First-principles data

Compound & Space group & System & Functional & Remark & Atomic volume [Å3/atom] & measured \\
\hline
AgNaNiF4 & I4mm & - & GGA-PBEsol & - & 13.0 & - \\
monoclinic InAg$_7$O$_4$ & No. 12 & - & MACE-MPA-0 (machine-learned potential) & - & 19.0 & - \\
PdAuSn8 & C222 & -1.5% uniaxial strain along [010] & MACE-MPA-0 (machine-learned potential) & - & 25.3 & - \\
tetragonal Pb$_3$ZrTi$_2$O$_9$ & No. 99 & - & SevenNet-0 (machine-learned potential) & - & 14.2 & - \\
rhombohedral TiTaC$_2$ & No. 166 & - & GGA-PBEsol & - & 10.5 & - \\
orthorhombic Fe$_2$Co$_3$Ni$_3$ & No. 47 & - & MEAM (force field) & - & 11.3 & - \\
TaMoSe4 & P-6m2 & - & rev-vdW-DF2 & - & 21.3 & - \\
orthorhombic GeSi$_5$ & No. 51 & 4.5 GPa & GFN1-xTB (tight binding) & - & 21.3 & - \\
monoclinic Cs$_2$Pb$_2$Cl$_3$Br$_3$ & No. 8 & - & MACE-MPA-0 (machine-learned potential) & - & 41.1 & - \\
Au & Im-3m & - & GGA-PBEsol & - & 17.0 & Au (Fm-3m): volume = 16.96 Å³/atom (diffraction) \\
trigonal AgInOS & No. 156 & - & GGA-PBE & - & 20.2 & - \\
B1 HfN & - & - & GGA-PBEsol & - & 11.4 & volume = 11.53 Å³/atom (diffraction) \\
wurtzite GaAs & - & - & bond-order (force field) & - & 22.7 & GaAs (F-43m): volume = 22.59 Å³/atom (diffraction) \\
trigonal AlMoN$_2$ & No. 164 & - & PET-MAD-S 1.6 (machine-learned potential) & - & 9.1 & - \\
rhombohedral ScGaO$_3$ & No. 155 & - & MACE-MPA-0 (machine-learned potential) & - & 11.0 & - \\
orthorhombic Cd$_3$HgSe$_2$Te$_2$ & No. 25 & -3% (001) biaxial strain & PBE+D3 & - & 31.8 & - \\
monoclinic Pt$_3$Hg$_3$Mg$_2$ & No. 6 & - & PET-OMat-S (machine-learned potential) & - & 19.4 & - \\
Rb6BiAs & P4/mmm & - & PET-OMat-S (machine-learned potential) & - & 44.0 & - \\
SnSi7C8 & R3m & - & GGA-PBE & - & 11.2 & - \\
trigonal Ga$_3$Te$_2$S & No. 164 & P$\bar{3}$m1 site ordering, fraction of unlike pairs = 33% & PET-MAD-S 1.6 (machine-learned potential) & - & 22.7 & - \\
tetragonal BaSrScNbO$_6$ & No. 129 & uniaxial strain ∥ [110]: -1.2% & PET-OMAD-S (machine-learned potential) & - & 13.4 & - \\
trigonal Ti$_4$Mo$_2$CN & No. 164 & 4 GPa & GGA-PBE & - & 13.1 & - \\
cubic SrNbO$_3$ & - & uniaxial strain ∥ [001]: +2% & PET-OMat-S (machine-learned potential) & - & 13.8 & unstrained SrNbO3 (Pnma): volume = 13.07 Å³/atom (diffraction) \\
2H-SiC & P63mc & at 10 GPa & non-SCC DFTB (tight binding) & - & 10.1 & SiC (P63mc) at ambient pressure: volume = 10.34 Å³/atom (diffraction) \\
monoclinic CuPt$_2$FeO$_4$ & No. 12 & +1.5% (010) biaxial strain & PET-OMat-S (machine-learned potential) & doubtful: it relaxed to a cell whose proportions differ from the given one's by over 8% & 11.8 & - \\
Ir4CoCu4Al7 & Cmm2 & - & DFT-LDA & - & 12.9 & - \\
Na5Cl4Br & R-3m & -1.5% biaxial strain in the (0001) plane & optB88-vdW & - & 22.7 & - \\
cubic Ag$_2$Se & No. 224 & - & PBE+D3 & doubtful & 29.6 & Ag2Se (P212121): volume = 19.80 Å³/atom (diffraction) \\
Si3C2Ge & Cm & at 9 GPa & SevenNet-l3i5 (machine-learned potential) & - & 12.5 & - \\
orthorhombic AgCdVO$_4$ & No. 62 & uniaxial strain ∥ [001]: -2.4% & SevenNet-0 (machine-learned potential) & - & 14.0 & unstrained AgCdVO4 (Pnma): volume = 13.29 Å³/atom (diffraction) \\
Bi3SbSeTe5 & Cm & - & GGA-PBEsol & - & 33.0 & - \\
tetragonal K$_3$TaO$_8$ & No. 121 & - & GGA-PBEsol & - & 15.0 & - \\